compound & space group & system & method & remark & cell volume per atom [A^3/atom] & lab value \\
\hline
YInSnMoS$_{8}$ & I$\bar{4}$m2 & - & vdW-DF2 & - & 28.4 & - \\
In2SeS & R3m & - & PET-MAD-S 1.6+D3(BJ) (machine-learned potential) & - & 27.8 & - \\
MnZn$_{3}$ & P6$_{3}$/mmc & under uniaxial strain of -1% in the [1$\bar{1}$00] direction & PBEsol & - & 13.2 & unstrained MnZn3 (Pm-3m): volume 14.38 Å³/atom (diffraction) \\
Pb$_{2}$BiTaO$_{6}$ & P4/mmm & - & PBEsol & - & 15.3 & - \\
Ga$_{5}$AlP$_{4}$As$_{2}$ & P3m1 & under uniaxial strain of +0.8% in the [11$\bar{2}$0] direction & PBEsol & - & 21.7 & - \\
cadmium selenochromite spinel & - & under uniaxial strain of -1% in the [111] direction & CHGNet 0.3.0 (machine-learned potential) & - & 22.9 & unstrained CdCr2Se4 (Fd-3m): volume 22.07 Å³/atom (diffraction) \\
rock-salt HfC & Fm-3m & - & AM05 & - & 12.2 & - \\
cubic lanthanum aluminium oxide & Pm$\bar{3}$m & under uniaxial strain of -3% in the [110] direction & CHGNet 0.3.0+D3(BJ) (machine-learned potential) & - & 10.7 & unstrained LaAlO3 (Pm-3m): volume 11.11 Å³/atom (diffraction) \\
Li$_{2}$BiNbO$_{6}$ & Amm2 & - & PBEsol & - & 14.9 & - \\
NiPtAsI & P3m1 & - & PBE & - & 20.1 & - \\
Ta$_{3}$VC$_{2}$N$_{2}$ & P3m1 & - & PET-OMAD-S (machine-learned potential) & - & 10.4 & - \\
Ho$_{2}$HfV$_{2}$Ga$_{6}$ & Pmmn & - & PBE & - & 18.4 & - \\
HfCo$_{6}$Ge$_{6}$ & P6/mmm & - & PBE & - & 13.2 & - \\
Fe$_{3}$RhCo$_{2}$ & Pmma & under uniaxial strain of +1.6% in the [001] direction & MACE-MPA-0 (machine-learned potential) & - & 12.4 & - \\
Ni$_{2}$InAs & Pmn2$_{1}$ & - & LDA & - & 14.3 & - \\
AgNiO$_{2}$ (silver nickel oxide) & R$\bar{3}$m & under 5 GPa & PET-OMat-S (machine-learned potential) & doubtful: it relaxed to a cell whose proportions differ from the given one's by over 8% & 10.6 & AgNiO2 (R-3m) at ambient pressure: volume 11.45 Å³/atom (diffraction) \\
La$_{2}$SSe$_{2}$ & P$\bar{6}$m2 & (10$\bar{1}$0)-plane biaxial strain: +2.4% & r²SCAN & - & 35.7 & - \\
SnBiSbTe$_{4}$ & I$\bar{4}$m2 & - & PET-OMAD-S+D3(BJ) (machine-learned potential) & - & 31.7 & - \\
LiPdGa2 & Fm-3m & at 10 GPa & r²SCAN & - & 13.1 & LiPdGa2 (Fm-3m) at ambient pressure: volume 13.87 Å³/atom (diffraction) \\
Fe3CoPd4Ni4 & Pmm2 & +1.6% biaxial strain in the (001) plane & MACE-MPA-0 (machine-learned potential) & - & 13.1 & - \\
Heusler Ni$_{2}$ZnGe & - & under 1.5 GPa & r²SCAN & - & 11.7 & - \\
TiSi2O6 & C2 & - & rigid-ion Morse (force field) & - & 14.4 & - \\
ordered Hf$_{0.25}$Zr$_{0.25}$Ti$_{0.5}$Se$_{2}$ & C222 & (010)-plane biaxial strain: -1.5% & PBEsol & - & 22.8 & - \\
NaCl-type stannous sulfide & - & - & r2SCAN+SOC & - & 24.4 & volume 24.39 Å³/atom (diffraction) \\